Computed values

Q: What does DFT (LDA) give for Zn4S3Se (space group P3m1) (+1% uniaxial strain along [0001])?
A: The mean transverse strain ε_trans is -0.243 %.

Experiment gives unstrained ScAlO3 (Pnma) a volume of 9.30 Å³/atom (293 K, diffraction).
Q: What does MACE-MPA-0+D3(BJ) (machine-learned potential) give for ScAlO3 (scandium aluminate) (space group R32) (-0.75% biaxial strain parallel to (11-20))?
A: The average volume per atom is 10 Å³/atom.